According to rigid-ion Morse (force field), Mg2SnGeO6 (R3) has a volume per atom of 11 A^3/atom.

According to RPBE, KMo2AgC2 (#187) (uniaxial [0001] strain of -1.5%) has a volume per atom of 16 A^3/atom.

At the DFT-LDA level, rock-salt indium arsenide (biaxial ε_∥ = +0.8%, (111) plane) shows a volume per atom of 22 A^3/atom. Measurements on unstrained InAs (F-43m) find a volume of 27.79 Å³/atom (diffraction).

At the SevenNet-0 (machine-learned potential) level, ordered W0.5Mo0.5O3 (#103) (biaxial ε_∥ = -0.5%, (001) plane) shows a volume per atom of 14 A^3/atom.

At the GGA-PBE level, ordered Cd0.5Zn0.5S0.5Se0.5 (#25) shows a volume per atom of 25 A^3/atom.

At the GGA-PBE level, ordered Sn0.5Ge0.5O2 (#119) (uniaxial [001] strain of +2.4%) shows a volume per atom of 13 A^3/atom.

According to DFT-LDA, ordered In0.25Ga0.75N (#215) has a volume per atom of 12 A^3/atom.

At the r2SCAN+D4 level, AgCuAs2Te2 (#31) shows a volume per atom of 26 A^3/atom.

According to PET-OMat-S (machine-learned potential), Al2PAs (R3m) (-3% biaxial strain in the (0001) plane) has a volume per atom of 21 A^3/atom.

According to rev-vdW-DF2, CdPbO2 (#99) has a volume per atom of 18 A^3/atom.

According to MACE-MPA-0 (machine-learned potential), Ni3Cu3Sn2 (#160) (at a pressure of 6 GPa) has a volume per atom of 13 A^3/atom.

At the GGA-PBE level, ordered NiGe0.5Si0.5 (#11) shows a volume per atom of 13 A^3/atom.

At the GGA-PBE level, Cs2Pb2Br3I3 (Pmm2) shows a volume per atom of 48 A^3/atom.

At the SevenNet-0 (machine-learned potential) level, Ga2Al2P3As (Cm) shows a volume per atom of 22 A^3/atom.

According to GGA-PBEsol, LiCuO2 (#63) has a volume per atom of 10 A^3/atom.

According to PET-OMAD-S (machine-learned potential), Ba2TiMoO6 (#123) has a volume per atom of 13 A^3/atom.

According to vdW-DF2, HgS (mercury sulfide) (#63) has a volume per atom of 26 A^3/atom. In experiments on HgS (F-43m), the volume is 25.05 Å³/atom (diffraction).

At the GGA-PBE level, FeNiB2 (#26) shows a volume per atom of 8 A^3/atom.

At the PBE+U level, Ba2GdSbO6 (#225) shows a volume per atom of 16 A^3/atom.

According to GGA-PBE, Ni4MgSi (#187) has a volume per atom of 12 A^3/atom.

According to vdW-DF-cx, HfTaMoC3 (#12) has a volume per atom of 11 A^3/atom.

At the PBE+D3(BJ) level, wurtzite zinc oxide shows a volume per atom of 12 A^3/atom. Experiment gives it a volume of 11.90 Å³/atom (293 K, diffraction).

According to r²SCAN, TiNbGe2 (#65) (at a pressure of 2.5 GPa) has a volume per atom of 16 A^3/atom.

According to CHGNet 0.3.0+D3(BJ) (machine-learned potential), zinc-blende gallium antimonide (#216) (biaxial ε_∥ = -1.5%, (111) plane) has a volume per atom of 28 A^3/atom.